Simulation summary

According to HSE, a (010) film of YAlO3 (about 11 Å thick (on the ordered crystal's own axes)) has a calculated smallest direct gap of 5.274 eV.
According to GGA-PBEsol, the (112̄0) Cs2 I3 K1 surface (P3̄m1) (10.5-Å-thick slab) has a calculated smallest direct gap of 3.570 eV.
According to HISS, a nanosheet of H1 Nb1 Po2 (R3m) (N = 3 layers) has a calculated smallest direct gap of 1.964 eV.
At the HSE level, the (11-20) surface of MgSnO3 (R3c) (10.5 Å film) shows a calculated smallest direct gap of 2.786 eV.
At the HISS+SOC level, the (001) surface of CsAu2F7 (C2/c) (6.3 Å film) shows a calculated smallest direct gap of 5.240 eV.
At the HSEsol level, the (110) Mg1 Pb4 Se5 surface (C2/m) (12.0-Å-thick slab) shows a calculated smallest direct gap of 1.770 eV.
According to HISS, SrTiF6 (Fm-3m) has a calculated smallest direct gap of 8.266 eV.
According to HSE, the (110) surface of Hg2As3Br (C2/c) (12.1 Å film) has a calculated smallest direct gap of 1.759 eV.
According to r2SCAN+SOC, Pb2Sn2HgS5 (Cm) has a calculated smallest direct gap of 0.641 eV.
At the rVV10 level, a nanosheet of ordered PtSe₁.₅Te₀.₅ (C2/m) (N = 2 layers) (remark: doubtful: the gap is so narrow that the bands may be crossed or inverted) shows a calculated smallest direct gap of 0.337 eV.
According to LDA, the (112̄0) Cs3 F6 Ga1 surface (R3̄) (10.1-Å-thick slab) (remark: doubtful: the cells may differ in a second way, such as a distortion that only some of them made, so their differences needn't come from the stated change) has a calculated smallest direct gap of 5.226 eV.
According to HSE12s, B1 Ga2 N3 (Imm2) has a calculated smallest direct gap of 4.289 eV.
At the r²SCAN level, the (001) surface of RaAg2SiSe4 (I222) (12.5 Å film) shows a calculated smallest direct gap of 1.394 eV.
At the HISS level, the (100) Be1 Te4 Zn3 surface (I4̄2m) (11.9-Å-thick slab) shows a calculated smallest direct gap of 1.952 eV.
According to HSEsol, a (010) slab of cobaltite (CoAsS) (16.5-Å-thick slab) has a calculated smallest direct gap of 1.102 eV.
At the HSEsol level, a nanosheet of ordered Hf₀.₅Zr₀.₅S₁.₅Se₀.₅ (C2/m) (1 ML) shows a calculated smallest direct gap of 1.636 eV and a hole mass (harmonic mean over directions) of 0.236 m_e.
At the HISS+SOC level, a (111)-oriented film of ordered Mg₂Si₀.₂₅Sn₀.₇₅ (roughly 12 angstroms thick) shows a calculated smallest direct gap of 0.695 eV.
At the r2SCAN+rVV10 level, At1 Co1 O6 Ra1 (P312) shows a calculated smallest direct gap of 1.128 eV.
At the N12 level, O4 Sr1 Te1 (C2/c) shows a calculated smallest direct gap of 1.765 eV.
At the HSE level, antifluorite Mg₂C shows a calculated smallest direct gap of 2.324 eV.
According to HSE, Ba1 Cl4 Zn1 (Pbcn) has a calculated smallest direct gap of 6.155 eV.
According to HSE, the (100) surface of PbSnO3 (C2/m) (6.3 Å film) has a calculated smallest direct gap of 4.090 eV. Experiment gives bulk PbSnO3 (Fd-3m) a band gap of 2.8 eV (powder, UV-vis diffuse reflectance).
According to rVV10, a nanosheet of ordered W₀.₅Mo₀.₅S₂ (Cmm2) (1 ML) has a calculated smallest direct gap of 1.665 eV. Experiment gives bulk W0.5Mo0.5S2 (alloy, P63/mmc) a smallest direct gap of 1.92 eV (80 K, reflectance).
At the HISS level, Bi1 Sb1 Sn1 Te4 (P2/m) shows a calculated smallest direct gap of 0.751 eV and a hole mass (harmonic mean over directions) of 0.139 m_e.
According to MS0, Ru1 Se1 Te1 (P2₁3) has a calculated smallest direct gap of 0.953 eV.
According to r²SCAN, the (11-20) surface of MgCdZn3Te5 (R3m) (4.4 Å film) has a calculated smallest direct gap of 2.820 eV.
According to GGA-PBEsol, the (112̄0) F6 Ge1 Sr1 surface (R3̄m) (7.1-Å-thick slab) has a calculated smallest direct gap of 5.812 eV.
According to HSE12s, the (001) Na2 O3 Ti1 surface (C2/c) (7.5-Å-thick slab) has a calculated smallest direct gap of 5.062 eV.
According to HSE, the (112̄0) Al1 Ba1 F6 Li1 surface (P312) (5.1-Å-thick slab) has a calculated smallest direct gap of 8.158 eV.
According to HSE, the (112̄0) ordered Ga₀.₅Al₁.₅NP surface (P3m1) (7.0-Å-thick slab) has a calculated smallest direct gap of 2.325 eV.
According to HSE, P2 Zn1 (Pna2₁) has a calculated smallest direct gap of 2.562 eV. When P2 Zn1 (P43212) is measured, the smallest direct gap is 2.46 eV (at an unstated temperature).
According to PBEsol+D3, the (112̄0) In1 Na1 Se2 surface (R3̄m) (9.9-Å-thick slab) has a calculated smallest direct gap of 0.976 eV.